Computed values

crystal, symmetry, case, functional, remark, result, observed
RbCl (rubidium chloride), Fm-3m, at the lattice parameters of KCl, DFT-PBEsol, without LO-TO splitting, highest zone-center phonon frequency 156 cm-1, "RbCl (Fm-3m): highest zone-centre phonon = 118 cm⁻¹ (film, far-infrared transmission)"
Ru-Pt-Ni-Al compound RuPtNi2Al8, C2, [010]–[100] shear strain: +3.38%, DFT-PBE, -, mean distance to the nearest neighbour 2.522 Å; shortest distance from Ru to its first shell of neighbours 2.500 Å; longest distance from Ru to its first shell of neighbours 2.610 Å, -
CoPdSi2 (cobalt palladium silicide), Pmc21, -, DFT-PBE, -, density of states within about 0.2 eV of the Fermi level 0.313 states/eV per atom, -
Rb3Ge3Br2ClI6, Cm, -, DFT-PBE, -, hole mass (harmonic mean over directions) 0.050 m_e, -